Simulation summary

We ran PBE on the Y3In5(001) surface (Cmcm, orthorhombic) and found that its surface formation energy is 0.9 J m-2.
We ran our DFT code (PBEsol) on InSe: monolayer InSe with 2 O and 1 H added, and 1 In and 1 Se removed, structure ebeb1c and found that its total energy change from the initial state is -0.30 eV.
When TiNF (I41md, tetragonal) is calculated with HSE06, the theoretical smallest direct gap is 3.33 eV.
When Y2GeI2 (R-3m) is calculated with r2SCAN+rVV10, the net magnetic moment μ is 0.0 μB per atom.
When the BaSr2Pt3(10-11) surface (P-62m, hexagonal) is calculated with r2SCAN+rVV10, the surface formation energy is 1.0 J m-2.
When AuGa (Pnma, orthorhombic) is calculated with PBEsol, the net magnetic moment μ is 0.0 μB per atom.
We ran VASP (PBE, half hole) on H–Si(O)–S–Si–Cl dimers at +0.5% strain and found that its Si 2p binding energy shift of the right atom is 1.37 eV.
When TlNiF7 (P21, monoclinic) is calculated with r2SCAN+U, the net magnetic moment μ is 0.0 μB per atom.
When WS2 doped with arsenic (10^18 cm⁻³) and chlorine (10^19.3 cm⁻³) at a growth temperature of 650 °C and an anion share of 0.3 is calculated with our DFT code (r2SCAN) (remark: in holes, at the solubility limit), the common logarithm of the doping limit per cubic centimetre is 0.6634.
When the B2 TaRu(110) surface is calculated with PBE, the surface formation energy is 1.9 J m-2.
When BiSI (P3m1, trigonal) is calculated with r2SCAN+rVV10, the heat of formation is -0.5 eV/atom. As measured, BiSI (Pnma) has a formation enthalpy of -121.7 kJ/mol (powder, 298 K, EMF of concentration cells).
We ran PBE on LaRuPO (P4/nmm) and found that its volumetric mass density is 6.78 g cm⁻³, its decomposition energy (negative if stable) is -103 meV atom⁻¹, its E_coh is 6.46 eV/atom and its total DOS at the Fermi energy is 0.33 per eV per atom.